Within GGA-PBEsol, WC-type vanadium nitride is found to have a volume of 8.4 Å3/atom. Experimentally, VN (Fm-3m) has a volume of 8.79 Å³/atom (diffraction).
Within LDA, α-sodium disulfide is found to have a volume of 20.7 Å3/atom. Measurements on NaS (R-3m) find a volume of 26.23 Å³/atom (diffraction).
Cu2NiSn (F-43m) (at 10 GPa) was studied in GGA-PBEsol, where its volume equals 12.6 Å3/atom. When Cu2NiSn (Fm-3m) at ambient pressure is measured, the volume is 13.26 Å³/atom (diffraction).
Within GGA-PBEsol, PdNiGe (P3m1) (+0.8% biaxial strain in the (0001) plane) (remark: doubtful: it relaxed to a cell whose proportions differ from the given one's by over 8%) is found to have a volume of 13.3 Å3/atom.
Within GGA-PBEsol, CaPbZr2O6 (I-42m) is found to have a volume of 13.4 Å3/atom.
Within PET-MAD-S 1.6 (machine-learned potential), baddeleyite (zirconia) is found to have a volume of 11.8 Å3/atom. When it is measured, the volume is 11.74 Å³/atom (diffraction).
Within LDA, rock salt lead telluride (+0.8% (111) biaxial strain) is found to have a volume of 32.8 Å3/atom. As measured, unstrained PbTe (Fm-3m) has a volume of 33.61 Å³/atom (298 K, diffraction).
Within SCAN, SnGeSi (Pmm2) (-0.75% uniaxial strain along [001]) is found to have a volume of 25.4 Å3/atom.
Within MACE-MPA-0 (machine-learned potential), paraelectric lithium niobate (R-3c) is found to have a volume of 11.2 Å3/atom. When it is measured, the volume is 10.29 Å³/atom (diffraction).
Within GGA-PBEsol, LaMnSi<sub>2</sub> (Cmcm) (-1% (010) biaxial strain) is found to have a volume of 17.7 Å3/atom. Experiment gives unstrained LaMnSi2 (Cmcm) a volume of 18.86 Å³/atom (293 K, diffraction).
Within GGA-PBEsol, WRu<sub>4</sub>Ir (Amm2) (-3.6% [100] uniaxial strain) is found to have a volume of 13.6 Å3/atom.
Within GGA-PBE, B2 MgLu (Pm-3m) is found to have a volume of 25.6 Å3/atom. Measurements on it find a volume of 25.33 Å³/atom (diffraction).
AlGa<sub>3</sub>P<sub>4</sub> (P-43m) (-2.4% (001) biaxial strain) was studied in GGA-PBE, where its volume equals 20.6 Å3/atom.
Within GGA-PBEsol, rhombohedral KNbO3 (R3m) (at 2 GPa) is found to have a volume of 12.7 Å3/atom. As measured, KNbO3 (P4mm) at ambient pressure has a volume of 12.98 Å³/atom (diffraction).
Within r²SCAN, SrZrPt<sub>2</sub>Ga<sub>2</sub> (Imm2) (at 0.5 gigapascals) is found to have a volume of 20.2 Å3/atom.
Within LDA, Ge<sub>2</sub>SSe (R-3m) is found to have a volume of 19.7 Å3/atom.